Computed values

| crystal | space group | functional | volume per atom [A^3/atom] | observed |
|---|---|---|---|---|
| tetragonal Ba₃SrF₄Cl₄ | I4mm, tetragonal | SevenNet-l3i5 (machine-learned potential) | 23 | - |
| monoclinic NbVW₂S₇Se | Pm, monoclinic | PBE+D3(BJ) | 18 | - |
| orthorhombic Ta₃Nb₂Si₂C₃ | Imm2, orthorhombic | PET-MAD-S 1.6 (machine-learned potential) | 13 | - |
| orthorhombic NbPt₂ | Immm, orthorhombic | GGA-PBEsol | 16 | volume = 15.60 Å³/atom (diffraction) |
| rhombohedral Li₂BiNbO₆ | R3, rhombohedral | GGA-PBEsol | 11 | - |
| ZrNiAl-type YPdAl | - | PET-MAD-S 1.6 (machine-learned potential) | 20 | - |
| monoclinic ZrGeSi₄N₈ | C2/m, monoclinic | PET-OMAD-S (machine-learned potential) | 9 | - |
| hexagonal YAgPb | P6̄2m, hexagonal | GGA-PBE | 25 | - |
| hexagonal RbKBa₆ | P6̄m2, hexagonal | DFT-LDA | 57 | - |
| orthorhombic SnGeSc₂Sb₂S₈ | C222, orthorhombic | GGA-PBEsol | 22 | - |
| MoCr2Ge6 | C222 | GGA-PBE | 15 | - |
| hexagonal NaCuAs | P6₃/mmc, hexagonal | PET-OMat-S (machine-learned potential) | 21 | - |